First-principles data

PBE0@PBE run on trigonal SnSSe (P3m1, no. 156), +1.2% equibiaxial strain in (0001) finished: computed VBM–CBM gap = 1.87 eV [experimental value: SnSSe (alloy, P-3m1): band gap 1.59 eV (nanostructure, diffuse reflectance)]
DFT-LDA run on trigonal MoWS3Se (P3m1, no. 156) finished: computed VBM–CBM gap = 0.51 eV
DFT (PBEsol) run on FeB-type PtY, under uniaxial strain of -2.4% in the [001] direction finished: computed VBM–CBM gap = 0.00 eV
r2SCAN+rVV10 run on trigonal mercury oxide (HgO) (P3221, no. 154), +1.5% equibiaxial strain in (0001) finished: computed VBM–CBM gap = 1.47 eV [experimental value: unstrained HgO (Pnma): band gap 2.19 eV (photoconductivity)]
r2SCAN meta-GGA run on monoclinic Al3GaIn2Sb6 (Cm, no. 8) finished: computed VBM–CBM gap = 0.61 eV
GW (G₀W₀@PBE) run on SiGe (Pmm2), +1.5% biaxial strain in the (001) plane finished: computed VBM–CBM gap = 0.64 eV [experimental value: Si0.5Ge0.5 (alloy, amorphous): optical gap 1.43 eV (film, hydrogenated a-Si,Ge:H, about 50 at.% Ge, magnetron sputtered, Tauc plot)]
HSEsol run on monoclinic GeSi2O6 (C2, no. 5), +2% equibiaxial strain in (001) finished: computed VBM–CBM gap = 6.34 eV
DFT (PBEsol) run on trigonal AgNa2I3 (P-3m1, no. 164), +1.6% biaxial strain in (0001), no Poisson relaxation finished: computed VBM–CBM gap = 2.29 eV
HSE06@PBE run on Sr2HfSnO6 (I4/m), +1% uniaxial strain along [110] finished: computed VBM–CBM gap = 6.25 eV
HSE06@PBE run on rhombohedral GaIn3O6 (R3, no. 146) finished: computed VBM–CBM gap = 2.63 eV
DFT-LDA run on Ag2CuGe (P3m1), at 5 GPa finished: computed VBM–CBM gap = 0.00 eV
PBE+D3 run on rhombohedral KO3Br (R3m, no. 160) finished: computed VBM–CBM gap = 3.56 eV
HSE06@PBE run on trigonal HgZnSSe (P3m1, no. 156), pressurized to 1.5 GPa finished: computed VBM–CBM gap = 1.25 eV
DFT (PBE) run on rhombohedral GeSb2Se4 (R-3m, no. 166), +0.75% equibiaxial strain in (0001) finished: computed VBM–CBM gap = 0.00 eV
LAK run on monoclinic VTaSe5 (C2/m, no. 12) finished: computed VBM–CBM gap = 0.00 eV
PBEsol+D3(BJ) run on orthorhombic Ga2AlSb3 (Imm2, no. 44), pressurized to 8 GPa finished: computed VBM–CBM gap = 0.76 eV
DFT (PBEsol) run on monoclinic Ti2Sc2O7 (C2/m, no. 12), +1.5% uniaxial deformation along [100], cell otherwise fixed finished: computed VBM–CBM gap = 3.70 eV
DFT (PBEsol) run on InNbO4 (Cmmm) finished: computed VBM–CBM gap = 2.03 eV
HSE06@PBE run on trigonal LiNaS2 (P3m1, no. 156), +1.5% biaxial strain in (0001), no Poisson relaxation finished: computed VBM–CBM gap = 2.32 eV
r2SCAN meta-GGA run on tetragonal PbAu2Ca2 (P4/mbm, no. 127), under uniaxial strain of +1% in the [110] direction finished: computed VBM–CBM gap = 0.00 eV
HSE06@PBE run on rhombohedral Sn2CdMgO6 (R3, no. 146), -0.75% equibiaxial strain in (10-10) finished: computed VBM–CBM gap = 3.37 eV
WC run on CuAl2-type NiTa2 finished: computed VBM–CBM gap = 0.00 eV [experimental value: band gap 0 eV (C16, a metal, no gap)]
DFT-LDA run on half-Heusler NiScSb (F-43m, no. 216) finished: computed VBM–CBM gap = 0.29 eV [experimental value: band gap 0.38 eV (Arrhenius fit of resistivity)]
r2SCAN meta-GGA run on beta-manganese(II) pyrovanadate finished: computed VBM–CBM gap = 0.46 eV [experimental value: band gap 1.75 eV (beta, monoclinic thortveitite-like, powder, UV-vis diffuse reflectance)]